Simulation summary

With GFN1-xTB (tight binding), we obtain for Al3P2As (P-4m2) (remark: without LO-TO splitting) an ω$_{max}$(Γ) of 425 cm-1.

Calculations on YRhS (F-43m) with rSCAN yield a calculated band gap of 0.0 eV.

With N12, we obtain for gold (Au) (+1.5% (111) biaxial strain) a cell volume per atom of 18 Å3/atom. Experiment gives unstrained Au (Fm-3m) a volume of 16.96 Å³/atom (diffraction).

With rVV10, we obtain for Pb$_5$SnS$_5$Te (P3m1) (remark: without LO-TO splitting) an ω$_{max}$(Γ) of 231 cm-1.